Q: What does LDA give for PbSn₄Se₅ (space group I4/mmm, tetragonal)?
A: The bulk modulus K is 60 GPa.

Task: estimate the MACE-MPA-0 (machine-learned potential) result for In2GaAlO6 (space group R3).
Answer: bulk modulus K 168 GPa

Q: What does PET-OMat-S (machine-learned potential) give for NiPtAl₁₄ (space group Cmmm, orthorhombic)?
A: The bulk modulus K is 96 GPa.

Task: estimate the GGA-PBE result for TiWN (space group P3m1, trigonal).
Answer: bulk modulus K 258 GPa

Task: estimate the MACE-MPA-0 (machine-learned potential) result for Zr₃Si₃N₈ (space group Pm, monoclinic).
Answer: bulk modulus K 126 GPa

Task: estimate the PET-OMAD-S+D3(BJ) (machine-learned potential) result for In2AlGa3Sb2As4 (space group C2).
Answer: bulk modulus K 60 GPa

Q: What does Stillinger-Weber (force field) give for Cd₃Zn₂S₂Se₃ (space group Cm, monoclinic)?
A: The bulk modulus K is 65 GPa.

Experimentally, Zn2SnO4 (Fd-3m) has a bulk modulus of 150 GPa (inverse cubic spinel, 300 K, high-pressure synchrotron powder XRD).
Q: What does GGA-PBEsol give for normal spinel Zn₂SnO₄?
A: The bulk modulus K is 167 GPa.

Task: estimate the PET-OMat-S+D3(BJ) (machine-learned potential) result for ZrSnS₂Se₂ (space group P2/m, monoclinic).
Answer: bulk modulus K 36 GPa

Task: estimate the GGA-PBEsol result for TaMoC2 (space group P-6m2).
Answer: bulk modulus K 339 GPa

Q: What does SevenNet-0 (machine-learned potential) give for CoCuGa₃ (space group P3m1, trigonal)?
A: The bulk modulus K is 110 GPa.

In the lab, MgO (Fm-3m) shows a bulk modulus of 160 GPa (NaCl-type cubic, powder, 300 K, synchrotron XRD in diamond-anvil cell).
Task: estimate the r²SCAN result for MgO (space group Fm-3m).
Answer: bulk modulus K 167 GPa

Q: What does PET-OMAD-S+D3(BJ) (machine-learned potential) give for Sb8Se5STe6 (space group P1)?
A: The bulk modulus K is 48 GPa.

Q: What does LDA give for KYAl₈ (space group C2/m, monoclinic)?
A: The bulk modulus K is 64 GPa.

Task: estimate the MACE-MPA-0 (machine-learned potential) result for Cu₃Ni (space group Pm3̄m, cubic).
Answer: bulk modulus K 139 GPa

Task: estimate the PET-MAD-S 1.6 (machine-learned potential) result for SnGe₂SeTe₂ (space group P3m1, trigonal).
Answer: bulk modulus K 28 GPa

Measurements on Si (Fd-3m) find a bulk modulus of 98 GPa (isothermal).
Q: What does GGA-PBEsol give for diamond cubic Si (space group Fd-3m)?
A: The bulk modulus K is 94 GPa.

Q: What does PET-MAD-S 1.6 (machine-learned potential) give for NbMoV₈Si₆ (space group I4̄2m, tetragonal)?
A: The bulk modulus K is 186 GPa.

In experiments on AlSb (F-43m), the bulk modulus is 56 GPa.
Q: What does PBE+D3(BJ) give for cubic AlSb?
A: The bulk modulus K is 56 GPa.

Q: What does GGA-PBEsol give for Zn₂PI (space group P3m1, trigonal)?
A: The bulk modulus K is 33 GPa.

Q: What does GGA-PBEsol give for ZnCdRh₄O₈ (space group F4̄3m, cubic)?
A: The bulk modulus K is 189 GPa.

Q: What does r2SCAN+rVV10 give for SnGeSeTe (space group Pm)?
A: The bulk modulus K is 27 GPa.

Q: What does PW91 give for CsRbZrF₆ (space group P3m1, trigonal)?
A: The bulk modulus K is 30 GPa.

Task: estimate the PET-OMAD-S (machine-learned potential) result for AgCuIn4 (space group I422).
Answer: bulk modulus K 66 GPa

Q: What does GGA-PBEsol give for ordered BaTe₀.₅S₂.₅ (space group Cmm2, orthorhombic)?
A: The bulk modulus K is 41 GPa.

Task: estimate the PBE+D3(BJ) result for SbAsI₆ (space group R3, rhombohedral).
Answer: bulk modulus K 13 GPa

Task: estimate the PET-OMAD-S (machine-learned potential) result for V10B4PbSi (space group I422).
Answer: bulk modulus K 195 GPa

Q: What does PET-MAD-S 1.6 (machine-learned potential) give for Hf₂ZrWC₄ (space group C2/m, monoclinic)?
A: The bulk modulus K is 246 GPa.

Q: What does GGA-PBEsol give for Ba₄S₃O (space group Pm3̄m, cubic)?
A: The bulk modulus K is 50 GPa.

Q: What does MACE-MPA-0 (machine-learned potential) give for Ru₂Pt₂NiAl₅ (space group P4mm, tetragonal)?
A: The bulk modulus K is 192 GPa.

Task: estimate the SevenNet-0 (machine-learned potential) result for YInGeSiO7 (space group P1).
Answer: bulk modulus K 126 GPa

Task: estimate the PBE+D3(BJ) result for Sb₂STe₂ (space group R3m, rhombohedral).
Answer: bulk modulus K 42 GPa